Simulation summary

When antimony at the selenium position in WSeTe (P6₃mc, no. 186) (1 in 8) is calculated with DFT-LDA (remark: doubtful: it includes the strain energy of another functional's geometry), the substitution energy E_sub is 2.0 eV.
When the (110) surface plane of indium(III) nitride (InN) (F4̄3m, no. 216) (5.4 Å film) is calculated with DFT-LDA, the surface energy is 1.7 J/m^2.
We ran optB88-vdW on VMoN₂ (P6̄m2, no. 187) (remark: doubtful: the average over energy may be far from the value at the Fermi level itself, and can even change the other way) and found that its density of states within about 0.4 eV of the Fermi energy is 0.488 states/eV per atom.
We ran MACE-MPA-0+D3(BJ) (machine-learned potential) on Be₂Zn₃O₅ (Imm2, no. 44) and found that its polycrystalline shear modulus in the Voigt-Reuss-Hill approximation is 64.29 GPa, its Hill-averaged Young's modulus is 168.8 GPa, its polycrystalline Poisson's ratio ν (Hill average) is 0.313, its vL (polycrystal) is 6.846 km s⁻¹, its transverse acoustic velocity vT in polycrystalline form is 3.571 km s⁻¹ and its Debye temperature ΘD from the average sound velocity is 558.0 K.
When molybdenum at the niobium position in D022 NbGa₃ (11.1% Mo) is calculated with GGA-PBEsol, the unit-cell parameter a is 3.769 Å, the c-axis length is 8.653 Å, the mean dopant-site bond length (CN = 12) is 2.793 Å and the per-atom volume change ΔV/V0 is -0.500 %.
When an ultrathin sheet of TiSeTe (P3m1, no. 156) (1 layer) is calculated with DFT-LDA, the density of states within about 0.2 eV of the Fermi energy is 0.461 states/eV per atom.
We ran GGA-PBE on the (100) surface of MoCoSi (Pnma) (12.1 Å film) and found that its average nearest-neighbour interatomic distance is 2.352 Å, its film thickness (nucleus to nucleus) is 11.76 Å and its shortest interatomic distance is 2.220 Å.
When an ultrathin sheet of Janus SnSSe (P3m1, no. 156) (1 layer) is calculated with DFT-LDA, the calculated lowest direct bandgap is 1.328 eV.
When an ultrathin sheet of Ga₂SeS (P3m1, no. 156) (2 layers) is calculated with PBE+D3 (remark: doubtful), the electron affinity is 3.8 eV.
We ran GGA-PBEsol on PbSi₅ (C2/m, no. 12) and found that its shortest interatomic distance is 2.327 Å.
When a neutral indium vacancy in YScInN₃ (P3m1, no. 156) (24-atom cell, from the pure elements) is calculated with GGA-PBEsol, the defect formation enthalpy ΔHf is 5.2 eV.
When the (010) surface plane of InGaN₂ (Cm, no. 8) (6.8 Å film) is calculated with GGA-PBE, the electron affinity is 4.6 eV.
We ran DFT-LDA on zinc at the indium position (site 3 of 4) in In₅Sc₃N₈ (Cmm2, no. 35) (20% Zn) and found that its calculated largest eigenvalue gap in the neighborhood of the Fermi level is 0.941 eV and its calculated HOMO-LUMO gap is 0.000 eV.
We ran GGA-PBE on the (110) surface of zinc-blende GaP (F-43m) (7.8 Å film) and found that its electron affinity is 4.1 eV. In the lab, the (110) surface of GaP (F-43m) shows an electron affinity of 3.45 eV (single crystal, (110) face, cleaved surface, approximate preliminary value, photoemission).
When the (001) surface plane of Co₂GeSi (P2₁, no. 4) (4.6 Å film) is calculated with GGA-PBEsol, the WF is 4.7 eV.
We ran r²SCAN+D3(BJ) on WMo₃S₆Se₂ (Cm, no. 8) and found that its unit-cell parameter a is 25.69 Å, its unit cell dimension b is 3.201 Å and its c-axis length is 5.542 Å.
When GeSiO₄ (Pmn2₁, no. 31) is calculated with rigid-ion Morse (force field), the atomic volume is 9 Å^3/atom.
We ran GGA-PBEsol on the (010) surface plane of Ga₃AlN₃P (Cm, no. 8) (6.7 Å film) and found that its electron affinity is 3.8 eV.
When antimony at the germanium position (site 2 of 5) in Ge₅Si₅C₂ (Pm, no. 6) (1 in 20) is calculated with GGA-PBEsol (remark: doubtful), the substitution energy E_sub is 0.7 eV.
We ran AM05 on the (010) surface plane of NbMo (Cmmm, no. 65) (18.4 Å film) and found that its density of states within about 0.2 eV of the Fermi energy is 0.789 states/eV per atom.
When Ga₂AlPAs₂ (I4̄m2, no. 119) (under +2% of biaxial strain in the (001) plane (on the ordered crystal's own axes)) is calculated with RPBE, the calculated largest eigenvalue gap in the neighborhood of the Fermi level is 0.958 eV and the calculated HOMO-LUMO gap is 0.958 eV.
When alpha-magnesium dichloride (R3̄m, no. 166) is calculated with PET-MAD-S 1.6+D3(BJ) (machine-learned potential), the atomic volume is 22 Å^3/atom. In experiments on MgCl2 (R-3m), the volume is 21.88 Å³/atom (diffraction).
We ran GGA-PBE on tetragonal Heusler FeRh₂Sb and found that its atomic volume is 15 Å^3/atom.
When the (101̄1) surface plane of AlB2-type niobium diboride (P6/mmm, no. 191) (4.2 Å film) is calculated with GGA-PBEsol, the WF is 4.6 eV. As measured, NbB2 (P6/mmm) has a work function of 3.65 eV (probably effective work function, thermionic emission).
When the (112̄0) surface plane of HgZnO₂ (P3m1, no. 156) (6.7 Å film) is calculated with PET-OMat-S+D3(BJ) (machine-learned potential), the surface energy is 0.6 J/m^2.
When Se substituting for N (site 1 of 6) in In5AlN6 (P3m1) (1 in 18) is calculated with GGA-PBEsol, the unit-cell parameter a is 3.503 Å, the c-axis length is 17.20 Å, the mean dopant-site bond length (CN = 4) is 2.580 Å and the per-atom volume change ΔV/V0 is 4.098 %.
We ran GGA-PBEsol on SrCa₃Pb₂Ti₂O₁₂ (P4̄, no. 81) (remark: doubtful: the cell and its end members may not have kept one structure) and found that its excess enthalpy over a mechanical mixture of I4/m Sr₂PbTiO₆ and I4/m Ca₂PbTiO₆ is 1.870 meV per atom.
When the (112̄0) surface plane of CdZn₃S₂Se₂ (P3m1, no. 156) (4.0 Å film) is calculated with revPBE, the electron affinity is 3.1 eV.
When LaY₃O₄I₄ (I4mm, no. 107) is calculated with PBE+D3(BJ), the atomic volume is 24 Å^3/atom.
When the (001) surface plane of gamma-tin(II) fluoride (10.2 Å film) is calculated with GGA-PBEsol, the surface energy is 0.2 J/m^2.
We ran r²SCAN+D4 on a neutral bismuth vacancy (site 3 of 3) in a sheet of Bi₃SbS₆ (30-atom cell) (remark: doubtful) and found that its IP is 5.7 eV.
We ran GGA-PBEsol on In₅P₃As₂ (I4̄m2, no. 119) and found that its unit-cell parameter a is 4.217 Å and its c-axis length is 29.74 Å.